Computed values

Task: estimate the PET-OMat-S (machine-learned potential) result for ZnSiN₂ [No. 166].
Answer: volume 8.8 Å³ per atom

As measured, Ag3In (Pm-3m) has a volume of 17.79 Å³/atom (diffraction).
Task: estimate the r2SCAN result for α′-Ag₃In [No. 221].
Answer: volume 18.4 Å³ per atom

Task: estimate the PBEsol result for VZrC₂ [No. 166].
Answer: volume 10.6 Å³ per atom

In experiments on Au (Fm-3m), the volume is 16.96 Å³/atom (diffraction).
Task: estimate the PET-OMat-S (machine-learned potential) result for 4H-Au [No. 194].
Answer: volume 18.0 Å³ per atom

As measured, Li3Sb (Fm-3m) at ambient pressure has a volume of 17.75 Å³/atom (diffraction).
Q: What does PBE give for Li₃Sb [No. 225] (under 3 GPa pressure)?
A: The volume is 16.3 Å³ per atom.

Task: estimate the PBE+SOC result for TiRu3 [I4/mmm].
Answer: volume 14.3 Å³ per atom

In experiments on Ir (Fm-3m) at ambient pressure, the volume is 14.15 Å³/atom (diffraction).
Task: estimate the rev-vdW-DF2 result for fcc Ir (under 2.5 GPa pressure).
Answer: volume 14.3 Å³ per atom

Measurements on CsCdCl3 (Pm-3m) find a volume of 28.12 Å³/atom (diffraction).
Task: estimate the PBEsol result for cubic CsCdCl3 [Pm-3m].
Answer: volume 28.3 Å³ per atom

Task: estimate the PBEsol result for Ga₂AlN₃ [No. 119] ((001) biaxial strain, ε = -0.5%).
Answer: volume 11.0 Å³ per atom

As measured, Be2C (Fm-3m) has a volume of 6.77 Å³/atom (diffraction).
Q: What does PET-OMat-S (machine-learned potential) give for Be₂C [No. 225]?
A: The volume is 6.8 Å³ per atom.

As measured, MgY (Pm-3m) has a volume of 27.20 Å³/atom (diffraction).
Task: estimate the PBE result for B2 MgY [Pm-3m].
Answer: volume 27.5 Å³ per atom

When Li2AgIn (F-43m) is measured, the volume is 17.74 Å³/atom (diffraction).
Q: What does PBEsol give for Li2AgIn [F-43m]?
A: The volume is 17.0 Å³ per atom.

Experiment gives TiO2 (I41/amd) a volume of 12.01 Å³/atom (diffraction).
Q: What does PBE give for anatase TiO₂?
A: The volume is 11.7 Å³ per atom.

When ZnSe (F-43m) is measured, the volume is 22.76 Å³/atom (diffraction).
Q: What does MS2 give for zinc blende ZnSe?
A: The volume is 22.6 Å³ per atom.

Q: What does PBEsol give for half-Heusler ScNiSb ((111) biaxial strain, ε = -0.5%)?
A: The volume is 18.2 Å³ per atom.

Q: What does PBE give for AlB2N2P [P3m1]?
A: The volume is 9.7 Å³ per atom.

When unstrained Mg2Sn (Fm-3m) is measured, the volume is 25.73 Å³/atom (diffraction).
Task: estimate the optB88-vdW result for antifluorite Mg₂Sn [No. 225] ((001) biaxial strain, ε = +3%).
Answer: volume 27.2 Å³ per atom

In the lab, CaS (Fm-3m) at ambient pressure shows a volume of 23.03 Å³/atom (diffraction).
Q: What does PBE+D3(BJ) give for rock salt CaS [No. 225] (under 4 GPa pressure)?
A: The volume is 21.1 Å³ per atom.

In experiments on LaSF (P4/nmm), the volume is 18.96 Å³/atom (diffraction).
Task: estimate the optB88-vdW result for LaSF [No. 129].
Answer: volume 19.3 Å³ per atom

As measured, unstrained Pt3Sn (Pm-3m) has a volume of 16.00 Å³/atom (diffraction).
Q: What does r2SCAN give for L12 Pt₃Sn [No. 221] ((001) biaxial strain, ε = +1%)?
A: The volume is 16.4 Å³ per atom.

As measured, Ge (Fd-3m) at ambient pressure has a volume of 22.63 Å³/atom (diffraction).
Task: estimate the GFN1-xTB (tight binding) result for diamond-cubic Ge (under 1 GPa pressure).
Answer: volume 24.0 Å³ per atom

Task: estimate the LDA result for AlGa₃Sb₄ [No. 215].
Answer: volume 27.9 Å³ per atom

As measured, KMgF3 (Pm-3m) at ambient pressure has a volume of 12.70 Å³/atom (diffraction).
Q: What does PET-OMat-S (machine-learned potential) give for perovskite KMgF₃ (under 9 GPa pressure)?
A: The volume is 12.0 Å³ per atom.

When ZnTe (P63mc) is measured, the volume is 27.59 Å³/atom (diffraction).
Q: What does PBEsol give for hexagonal ZnTe [No. 186]?
A: The volume is 28.0 Å³ per atom.

Q: What does PET-MAD-S 1.6 (machine-learned potential) give for Ir2RhPt [P4mm]?
A: The volume is 14.4 Å³ per atom.

Q: What does LDA give for Ti3InN [Pm-3m]?
A: The volume is 13.9 Å³ per atom.

Q: What does PBEsol give for zinc-blende AlP [F-43m] (+2.4% biaxial strain in the (001) plane)?
A: The volume is 20.9 Å³ per atom.

Experiment gives MoP (P-6m2) at ambient pressure a volume of 14.35 Å³/atom (diffraction).
Task: estimate the vdW-DF-C09 result for WC-type MoP (under 6 GPa pressure).
Answer: volume 14.0 Å³ per atom

Q: What does PBEsol give for TaGe [No. 194]?
A: The volume is 21.5 Å³ per atom.

In the lab, WB (I41/amd) shows a volume of 10.27 Å³/atom (diffraction).
Task: estimate the LDA result for WB [No. 187].
Answer: volume 11.0 Å³ per atom

In the lab, AlAs (F-43m) shows a volume of 22.67 Å³/atom (diffraction).
Task: estimate the PBEsol result for zinc blende AlAs [No. 216].
Answer: volume 22.8 Å³ per atom

Task: estimate the PBEsol result for Be₂TeS [No. 115].
Answer: volume 17.9 Å³ per atom